Formula	Symmetry	Case	experiment	Method	Result
ScAl4N5	Cm	neutral H interstitial, 50-atom cell	Al0.8Sc0.2N (alloy, P63mc): band gap = 5.0 eV (film, absorption edge from spectroscopic ellipsometry)	DFT-HSE06	calculated largest spacing between adjacent energy levels near the Fermi level 4.025 eV; calculated energy of the lowest unoccupied state relative to the highest occupied state 0.000 eV
FeAu4	I4/mmm	(001) surface, 9.9 Å film	-	HISS	E_vac − EF 5.02 eV